## Se3 Te1 Ti1 Zr1 (space group P3m1)
rVV10 results
elastic stiffness coefficient c33: 44.26 GPa
elastic stiffness coefficient c44: 11.65 GPa
Poisson's ratio (Hill): 0.245

## Rh1 Ta5 (space group P4/mmm)
PBEsol results
elastic stiffness coefficient c33: 308.3 GPa
elastic stiffness coefficient c44: 80.13 GPa
direction-averaged Drude plasma frequency: 5.788 eV
in-plane Drude plasma frequency: 6.379 eV
ħω_p,c: 4.373 eV
orientationally averaged ρλ figure of merit: 8.758 10⁻¹⁶ Ω m²

## Cu1 Ga1 Nb4 (space group I422)
HSE06 results
elastic stiffness coefficient c33: 325.1 GPa
elastic stiffness coefficient c44: 121.8 GPa
Poisson's ratio (Hill): 0.273
vL (polycrystal): 6.120 km s⁻¹
shear sound speed (polycrystalline): 3.418 km s⁻¹
ΘD (elastic): 445.4 K

## Ag2 Al1 Zn2 (space group I4/mmm)
PBEsol results
elastic stiffness coefficient c33: 128.9 GPa
elastic stiffness coefficient c44: 20.54 GPa
direction-averaged Drude plasma frequency: 8.718 eV
in-plane Drude plasma frequency: 9.088 eV
ħω_p,c: 7.927 eV
orientationally averaged ρλ figure of merit: 8.396 10⁻¹⁶ Ω m²

## Ag1 C2 Cs1 (space group P4/mmm)
rev-vdW-DF2 results
elastic stiffness coefficient c33: 227.7 GPa
elastic stiffness coefficient c44: 1.23 GPa
Poisson's ratio (Hill): 0.302

## TiNi5P (space group P4/mmm)
PBEsol results
elastic stiffness coefficient c33: 299.5 GPa
elastic stiffness coefficient c44: 88.75 GPa
Poisson's ratio (Hill): 0.332
vL (polycrystal): 6.419 km s⁻¹
shear sound speed (polycrystalline): 3.220 km s⁻¹
ΘD (elastic): 477.3 K

## Cu1 La2 N1 Zn1 (space group P4/mmm)
PBEsol results
elastic stiffness coefficient c33: 173.0 GPa
elastic stiffness coefficient c44: 44.40 GPa
highest phonon frequency at q = 0 for the cell used in the calculation: 657.7 cm^-1
Poisson's ratio (Hill): 0.278
vL (polycrystal): 4.620 km s⁻¹
shear sound speed (polycrystalline): 2.560 km s⁻¹

## Ir1 Lu2 Ni3 (space group R-3m)
PBEsol results
elastic stiffness coefficient c33: 272.8 GPa
elastic stiffness coefficient c44: 64.26 GPa
Poisson's ratio (Hill): 0.327
vL (polycrystal): 4.367 km s⁻¹
shear sound speed (polycrystalline): 2.216 km s⁻¹
ΘD (elastic): 300.9 K

## Zr2Ir3Cd2 (space group R-3m)
PBEsol results
elastic stiffness coefficient c33: 232.1 GPa
elastic stiffness coefficient c44: 27.53 GPa
Poisson's ratio (Hill): 0.368
vL (polycrystal): 4.101 km s⁻¹
shear sound speed (polycrystalline): 1.872 km s⁻¹
ΘD (elastic): 237.7 K

## Cd1 K2 O2 (space group I4/mmm)
PBEsol results
elastic stiffness coefficient c33: 100.5 GPa
elastic stiffness coefficient c44: 9.57 GPa
Poisson's ratio (Hill): 0.302
vL (polycrystal): 3.860 km s⁻¹
shear sound speed (polycrystalline): 2.054 km s⁻¹
ΘD (elastic): 248.5 K

## C2 N2 Nb3 Ti1 (space group I4/mmm)
PBEsol results
elastic stiffness coefficient c33: 693.0 GPa
elastic stiffness coefficient c44: 157.0 GPa
Poisson's ratio (Hill): 0.242
vL (polycrystal): 8.822 km s⁻¹
shear sound speed (polycrystalline): 5.144 km s⁻¹
ΘD (elastic): 776.0 K

## Hf1 Mo4 (space group R-3m)
HSE06 results
elastic stiffness coefficient c33: 320.9 GPa
elastic stiffness coefficient c44: 127.5 GPa
Poisson's ratio (Hill): 0.317
vL (polycrystal): 5.682 km s⁻¹
shear sound speed (polycrystalline): 2.941 km s⁻¹
ΘD (elastic): 386.3 K

## Ge1 O8 Sr1 V2 (space group P-3)
PBEsol results
elastic stiffness coefficient c33: 108.3 GPa
elastic stiffness coefficient c44: 34.39 GPa
vL (polycrystal): 4.362 km s⁻¹
shear sound speed (polycrystalline): 2.775 km s⁻¹
ΘD (elastic): 379.1 K

## As1 B2 Sb1 (space group R3m)
PBEsol results
elastic stiffness coefficient c33: 287.1 GPa
elastic stiffness coefficient c44: 90.97 GPa
Poisson's ratio (Hill): 0.172
empirically estimated Vickers hardness: 15.12 GPa
vL (polycrystal): 6.635 km s⁻¹
shear sound speed (polycrystalline): 4.177 km s⁻¹

## I1 O2 Sb1 Sn1 (space group I4mm)
PBEsol results
elastic stiffness coefficient c33: 45.48 GPa
elastic stiffness coefficient c44: 24.88 GPa
Poisson's ratio (Hill): 0.262
vL (polycrystal): 3.673 km s⁻¹
shear sound speed (polycrystalline): 2.087 km s⁻¹
ΘD (elastic): 253.9 K

## Co1 F1 K2 O2 (space group P-3m1)
HSE06 results
elastic stiffness coefficient c33: 217.2 GPa
elastic stiffness coefficient c44: 56.25 GPa
Poisson's ratio (Hill): 0.237
vL (polycrystal): 6.813 km s⁻¹
shear sound speed (polycrystalline): 3.998 km s⁻¹
ΘD (elastic): 567.8 K

## Pt2 Sr1 Ti2 (space group I4/mmm)
PBEsol results
elastic stiffness coefficient c33: 152.0 GPa
elastic stiffness coefficient c44: 40.98 GPa
direction-averaged Drude plasma frequency: 3.345 eV
in-plane Drude plasma frequency: 3.682 eV
ħω_p,c: 2.542 eV
orientationally averaged ρλ figure of merit: 16.97 10⁻¹⁶ Ω m²

## molybdenum monophosphide (space group P-6m2)
PBEsol results
elastic stiffness coefficient c33: 517.1 GPa
elastic stiffness coefficient c44: 183.3 GPa
Poisson's ratio (Hill): 0.247
vL (polycrystal): 7.607 km s⁻¹
shear sound speed (polycrystalline): 4.410 km s⁻¹
ΘD (elastic): 602.5 K
measured: Debye temperature 573 K (hexagonal WC-type, single crystal, calorimetric, specific heat)

## Cl1 Cs1 F1 (space group I4/mmm)
SG4 results
elastic stiffness coefficient c33: 45.06 GPa
elastic stiffness coefficient c44: 4.81 GPa
Poisson's ratio (Hill): 0.310
vL (polycrystal): 2.739 km s⁻¹
shear sound speed (polycrystalline): 1.436 km s⁻¹
ΘD (elastic): 156.2 K

## Al2 Ga1 Ge1 La2 (space group P-6m2)
PBEsol results
elastic stiffness coefficient c33: 99.67 GPa
elastic stiffness coefficient c44: 64.78 GPa
Poisson's ratio (Hill): 0.201
vL (polycrystal): 5.136 km s⁻¹
shear sound speed (polycrystalline): 3.143 km s⁻¹
ΘD (elastic): 361.8 K

## Cu1 Mg2 Sc1 (space group I4/mmm)
PBEsol results
elastic stiffness coefficient c33: 69.14 GPa
elastic stiffness coefficient c44: 45.70 GPa
Poisson's ratio (Hill): 0.272
vL (polycrystal): 5.372 km s⁻¹
shear sound speed (polycrystalline): 3.005 km s⁻¹
ΘD (elastic): 372.3 K

## Cu2 Ni3 W1 (space group P4/mmm)
PBEsol results
elastic stiffness coefficient c33: 237.6 GPa
elastic stiffness coefficient c44: 149.5 GPa
direction-averaged Drude plasma frequency: 4.897 eV
in-plane Drude plasma frequency: 5.057 eV
ħω_p,c: 4.562 eV
orientationally averaged ρλ figure of merit: 8.691 10⁻¹⁶ Ω m²

## Mo3 Ta4 (space group I4/mmm)
r²SCAN results
elastic stiffness coefficient c33: 352.5 GPa
elastic stiffness coefficient c44: 37.28 GPa
Poisson's ratio (Hill): 0.390
vL (polycrystal): 4.625 km s⁻¹
shear sound speed (polycrystalline): 1.966 km s⁻¹
ΘD (elastic): 258.3 K

## Au3 Y4 Zn1 (space group P4/mmm)
PBEsol results
elastic stiffness coefficient c33: 127.7 GPa
elastic stiffness coefficient c44: 39.24 GPa
Poisson's ratio (Hill): 0.319
vL (polycrystal): 3.772 km s⁻¹
shear sound speed (polycrystalline): 1.944 km s⁻¹
ΘD (elastic): 230.6 K